Simulation summary

r2SCAN predicts that LiCu2TaSe4 (P-42m) has a volume of 25.0 Å³ per atom.
r2SCAN predicts that Y2NiGa (P21/m) has a volume of 22.1 Å³ per atom.
r2SCAN predicts that magnesium pyrovanadate (C2/c) has a volume of 13.3 Å³ per atom. As measured, Mg2V2O7 (P-1) has a volume of 12.13 Å³/atom (diffraction).
r2SCAN gives Y2MgRh2 (P4/mbm) a volume of 21.1 Å³ per atom.
r2SCAN predicts that LiWRu2 (Fm-3m) has a volume of 13.5 Å³ per atom.
r2SCAN+D4 gives laitakarite (Bi4Se2S) a volume of 30.2 Å³ per atom.
r2SCAN gives CoAlSi (F-43m) a volume of 13.5 Å³ per atom.
r2SCANh predicts that Ag18In9Al8BO36 (P-3m1) has a volume of 12.6 Å³ per atom.
vdW-DF-cx gives ScInTe3 (R3m) a volume of 30.0 Å³ per atom.
r2SCAN+rVV10 predicts that BaCdCl4 (P4/nbm) has a volume of 29.0 Å³ per atom.
r2SCAN predicts that SrCd4Ge2 (Cmmm) has a volume of 23.1 Å³ per atom.
r2SCAN predicts that LaCCl (C2/m) has a volume of 24.1 Å³ per atom.
r2SCAN gives CuAsO4 (C2/c) a volume of 13.5 Å³ per atom.
r2SCAN+rVV10 gives Nb3W(PO4)6 (R3) a volume of 14.2 Å³ per atom.
r2SCAN+rVV10 gives CaPb3Te4 (Cmmm) a volume of 33.8 Å³ per atom.
r2SCAN gives Ta2CrB2 (P4/mbm) a volume of 11.3 Å³ per atom.